Computed values

Formula, Space group, System, Theory, Remark, Result, measured
Ta3W2Mo, "Cmmm, No. 65", -, HISS, -, electronic density of states near the Fermi level (within about 0.4 eV) 0.541 states/eV per atom; highest Γ-point phonon frequency of the simulation cell 245.4 cm-1, -
Rh5Co, "P4/mmm, No. 123", -, GGA-PBEsol, -, electronic density of states near the Fermi level (within about 0.4 eV) 1.378 states/eV per atom; VRH shear modulus G 161.1 GPa; Hill Young's modulus E_H 405.0 GPa; single-crystal elastic constant C11 516.0 GPa; single-crystal elastic constant C12 118.7 GPa; single-crystal elastic constant C13 203.6 GPa, -
Hf2Ge, "I4/mcm, No. 140", -, HSE12s, -, electronic density of states near the Fermi level (within about 0.4 eV) 0.347 states/eV per atom, -
VWN2, "P-62m, No. 189", -, vdW-DF-cx, -, electronic density of states near the Fermi level (within about 0.4 eV) 0.493 states/eV per atom, -
MnGa4, Im-3m, at 4 GPa, LDA+SOC, -, electronic density of states near the Fermi level (within about 0.4 eV) 0.512 states/eV per atom; largest local magnetic moment (spin contribution) 0.779 μ_B; largest absolute orbital contribution to an atom's magnetic moment 0.003 μ_B, "MnGa4 (Im-3m): ordered moment 0.8 μB (for Mn, at 1.5 K, by neutron powder diffraction, on a polycrystal)"
CdSnSe2, "P4/mmm, No. 123", -, GGA-PBEsol, -, electronic density of states near the Fermi level (within about 0.4 eV) 0.191 states/eV per atom; VRH shear modulus G 28.09 GPa; Hill Young's modulus E_H 73.35 GPa; highest Γ-point phonon frequency of the simulation cell 133.5 cm-1; enthalpy of mixing ΔH_mix from the Fm-3m end members CdSe and SnSe 4.518 meV/atom; VRH Poisson's ratio 0.306, -
Ni6Ga4AlIn, "I4/mmm, No. 139", -, r2SCAN+rVV10, -, electronic density of states near the Fermi level (within about 0.4 eV) 0.417 states/eV per atom; enthalpy of mixing ΔH_mix from the P4/mmm end members Ni3Ga2Al and Ni3Ga2In 24.90 meV/atom, -
Cs2CdBr, "Cmcm, No. 63", -, HSE, -, electronic density of states near the Fermi level (within about 0.4 eV) 0.384 states/eV per atom, -
TaMo3Se7Te, "P3m1, No. 156", under 4.5 GPa, LDA, -, electronic density of states near the Fermi level (within about 0.4 eV) 0.237 states/eV per atom, -
blue gold (AuIn2), -, -, HSE, -, electronic density of states near the Fermi level (within about 0.4 eV) 0.292 states/eV per atom, -
In2B4As3Bi3, "P3m1, No. 156", same cell size and shape as In2B4As3Sb3, HSE, -, electronic density of states near the Fermi level (within about 0.4 eV) 0.024 states/eV per atom, -
Sn7Ge6Pb3, "Pm, No. 6", -, LDA, -, electronic density of states near the Fermi level (within about 0.4 eV) 0.086 states/eV per atom, -
ordered Ba0.5Sr0.5Bi5, "C2/m, No. 12", shear strain of +2.25% between the [010] and [100] directions, r²SCAN, doubtful: it relaxed to a cell whose proportions differ from the given one's by over 8%, electronic density of states near the Fermi level (within about 0.4 eV) 0.425 states/eV per atom; elastic strain energy 0.614 meV/atom; shearing stress 0.252 GPa, -
FeNi5Ga2, "I4/mmm, No. 139", -, LDA, -, electronic density of states near the Fermi level (within about 0.4 eV) 1.004 states/eV per atom; spin polarisation near the Fermi level -47.76 %; largest local magnetic moment (spin contribution) 2.401 μ_B, -
ZrSe, P63/mmc, -, HSE, -, electronic density of states near the Fermi level (within about 0.4 eV) 0.282 states/eV per atom, -
Ti6Hf2NbIn3, Cmmm, -, optB86b-vdW, -, electronic density of states near the Fermi level (within about 0.4 eV) 1.284 states/eV per atom, -
AlPd3, R-3m, -, rVV10, -, electronic density of states near the Fermi level (within about 0.4 eV) 0.749 states/eV per atom, -
Ta3Fe3Ni3Al2Ga, "Imm2, No. 44", -, r²SCAN, -, electronic density of states near the Fermi level (within about 0.4 eV) 0.307 states/eV per atom; spin polarisation near the Fermi level 39.85 %; largest local magnetic moment (spin contribution) 1.467 μ_B; enthalpy of mixing ΔH_mix from the F-43m end members TaFeNiAl and TaFeNiGa -0.722 meV/atom, -
ordered Sr0.5Ca0.5Sb2, "P-1, No. 2", "(001) biaxial strain, ε = +1%", r²SCAN, doubtful, electronic density of states near the Fermi level (within about 0.4 eV) 0.250 states/eV per atom, -
La2RuAlO6, "R-3, No. 148", -, r2SCAN+SOC, -, electronic density of states near the Fermi level (within about 0.4 eV) 0.315 states/eV per atom; largest local magnetic moment (spin contribution) 0.729 μ_B; largest absolute orbital contribution to an atom's magnetic moment 0.175 μ_B, -
Y2CrN, "C2/m, No. 12", -, LDA, -, electronic density of states near the Fermi level (within about 0.4 eV) 0.865 states/eV per atom; spin polarisation near the Fermi level -11.07 %; largest local magnetic moment (spin contribution) 3.654 μ_B, -
TiCo3Al2, P4/mmm, -, PBEsol+SOC, -, electronic density of states near the Fermi level (within about 0.4 eV) 0.658 states/eV per atom; largest local magnetic moment (spin contribution) 0.414 μ_B; largest absolute orbital contribution to an atom's magnetic moment 0.015 μ_B, -
YMn2Ge2, I4/mmm, -, GGA-PBEsol, -, electronic density of states near the Fermi level (within about 0.4 eV) 0.588 states/eV per atom; spin polarisation near the Fermi level -15.07 %; largest local magnetic moment (spin contribution) 1.998 μ_B, "ordered moment 2.23 μB (for Mn, 2 K, neutron powder diffraction)"
Ca2Pd2Ag, "C2/m, No. 12", -, GGA-PBEsol, -, electronic density of states near the Fermi level (within about 0.4 eV) 0.347 states/eV per atom; highest Γ-point phonon frequency of the simulation cell 219.7 cm-1, -